First-principles data

When the (100) surface of Nb5Sn in Cmmm (9.2 Å film) is calculated with DFT-PBEsol, the WF is 4.64 eV. When a Li_Zn center in Gd2ZnO4 in C2/m (on 1 of 4 sublattice sites) is calculated with DFT-r2SCAN, the substitutional energy is 0.70 eV. We ran r²SCAN+rVV10 on a neutral V_In center in InMn2GaO6 in R3 (calculated in a cell of 40 atoms) and found that its total spin moment per cell is 29 μ_B and its maximum spin magnetic moment on a single atom is 3.546 μ_B. We ran DFT-r2SCAN on a (10-10) slab of In (indium) in P63/m (thickness t = 10.1 Å) and found that its average DOS within approximately ±0.2 eV of the Fermi level is 0.391 states/eV per atom. We ran rVV10 on P substituting for Se (site 2 of 2) in Nb2MoSe2Te4 in P3m1 (12.5% P) and found that its lattice parameter a is 3.596 Å, its lattice parameter c is 20.96 Å, its mean distance between the dopant and its 3 nearest neighbours is 2.479 Å and its relative change in mean atomic volume is -1.397 %. We ran DFT-HSE06 on a (1 0 0) slab of Fr2WOCl5 in I4mm (thickness t = 3.6 Å) and found that its average DOS within approximately ±0.2 eV of the Fermi level is 0.529 states/eV per atom. We ran LAK on a Cu_Co center in Co2AuSn4 in R-3m (on 1 of 8 sublattice sites) (remark: doubtful: it includes the strain energy of another functional's geometry) and found that its substitutional energy is -0.54 eV. We ran DFT-PBEsol on a Ru_Fe center in YFe2Ge2 in I4/mmm (on 1 of 10 sublattice sites) (remark: doubtful) and found that its lattice parameter a is 3.974 Å, its lattice parameter c is 9.933 Å, its mean distance between the dopant and its 4 nearest neighbours is 2.388 Å and its relative change in mean atomic volume is 1.373 %. We ran DFT-HSE06 on a neutral Zn vacancy (site 4 of 4) in CdZn7O8 in Pmm2 (32-atom cell, from the pure elements) (remark: doubtful: it includes the strain energy of another functional's geometry) and found that its E_f is 7.01 eV. We ran mBEEF on a (1 0 0) slab of TiRh2Al in I4/mmm (thickness t = 4.1 Å) and found that its average DOS within approximately ±0.2 eV of the Fermi level is 0.748 states/eV per atom. We ran DFT-PBEsol on B2 YbCd and found that its average DOS within approximately ±0.4 eV of the Fermi level is 5.593 states/eV per atom. We ran DFT-PBEsol on ordered Cd0.8Zn0.2S in I-4 and found that its directional harmonic mean hole mass ⟨1/mh*⟩⁻¹ is 0.288 m_e. When a Nb_Cu center in CuO (cupric oxide) in P42/mmc (on 1 of 16 sublattice sites) is calculated with DFT-r2SCAN, the lattice parameter a is 2.897 Å, the lattice parameter c is 5.220 Å, the mean distance between the dopant and its 4 nearest neighbours is 2.010 Å and the relative change in mean atomic volume is 0.245 %. We ran PET-OMat-S (machine-learned potential) on Co substituting for Cu in Sc4Rh2AuCu in R-3m (1 in 4) and found that its substitutional energy is -0.07 eV. We ran SevenNet-0 (machine-learned potential) on Al4SnSiTe2 in I-4 and found that its isotropic aggregate VS is 2.046 km s⁻¹ and its Debye temperature from elastic constants is 222.4 K. We ran HSE06+D3(BJ) on a Hf_Bi center in BiIn3Se6 in P21/m (on 1 of 4 sublattice sites) and found that its calculated largest energy gap near the Fermi level is 1.402 eV and its calculated electronic gap between occupied and empty levels is 0.000 eV. When a 2D slab of HfSn2S6 in P-31m (3-layer) is calculated with OFR2, the conduction band minimum below the vacuum level is 5.64 eV. When Ni2GaS3 in Cc is calculated with DFT-HSE06, the average DOS within approximately ±0.4 eV of the Fermi level is 0.524 states/eV per atom. When ω-titanium is calculated with DFT-PBEsol, the cell volume per atom is 16.5 Å³ per atom. Experiment gives Ti (P63/mmc) a volume of 17.66 Å³/atom (diffraction). We ran DFT-r2SCAN on a (10-10) slab of AgAl5 in P-3m1 (thickness t = 5.0 Å) and found that its γ_surf is 0.90 J/m2. We ran r²SCAN+rVV10 on a Se_I center (site 1 of 2) in S4O15I2 in P1 (x_Se = 25%) and found that its total spin moment per cell is 1 μ_B. When Fe4As4Te3Se in P1 is calculated with PET-OMat-S (machine-learned potential), the cell volume per atom is 17.7 Å³ per atom. We ran OFR2 on a (0001) slab of VRh3 in P63/mmc (thickness t = 10.7 Å) (remark: doubtful: it includes the strain energy of another functional's geometry) and found that its γ_surf is 2.56 J/m2. We ran LAK on Ir4Sb3AsTe4 in P1 (remark: doubtful: it includes the strain energy of another functional's geometry) and found that its ΔH_mix relative to IrAsTe (Pca21) and IrSbTe (Pca21) is 18.19 meV per atom.